compound; space group; case; method; volume [Å³ per atom]; observed
Nb2SiB; R-3m; -; DFT (PBE); 14.6; -
Mg2Cu2AsP; P21/m; -; DFT (r2SCAN); 15.4; -
MoCl3; No. 59; -; r²SCAN+rVV10; 24.2; MoCl3 (C2/c): volume 22.32 Å³/atom (diffraction)
RaOs2O6; No. 146; -; DFT (r2SCAN); 15.3; -
CoCl2; No. 227; -; r²SCAN+U; 21.5; CoCl2 (R-3m): volume 21.09 Å³/atom (diffraction)
AgI2; No. 164; -; r²SCAN+rVV10; 31.4; -
LiMn2O3(OH)3; No. 8; -; DFT (r2SCAN); 8.2; -
SmFeN2; No. 152; -; DFT (r2SCAN); 13.9; -
α-NiS; P63/mmc; no spin; DFT (r2SCAN); 13.2; NiS (P63/mmc): volume 13.60 Å³/atom (diffraction)
Ba2SrCa4Hg; No. 123; -; DFT (r2SCAN); 45.8; -
MnThI6; No. 148; -; r²SCAN+U; 49.0; -
AuScS2; R-3m; -; DFT (PBE); 23.2; -
NiTeO4; No. 109; -; r²SCAN+U; 10.9; -
NH4Cl; R3m; -; DFT (PBE); 12.8; -
Y2MnO2I4; No. 115; -; r²SCAN+rVV10; 27.7; -
CuV3O7; No. 5; -; DFT (PBE); 12.1; -
BaSrSn; Pnma; -; hybrid DFT (HSE06); 41.6; -
Ag5Pb2O6; No. 162; -; DFT (r2SCAN); 15.0; volume 15.03 Å³/atom (diffraction)
AlVO4; No. 2; nonmagnetic calculation; DFT (r2SCAN); 9.2; -
CdTiTeO6; No. 149; -; r²SCAN+rVV10; 12.2; -
InF3; R-3c; -; DFT (PBE); 16.4; volume 15.19 Å³/atom (diffraction)
Co2ZnAl4; No. 139; -; DFT (r2SCAN); 13.7; -
Li2BeSiO4; No. 7; -; DFT (r2SCAN); 8.8; volume 8.88 Å³/atom (diffraction)
Li2NpAs2; No. 139; -; DFT (PBE); 18.3; -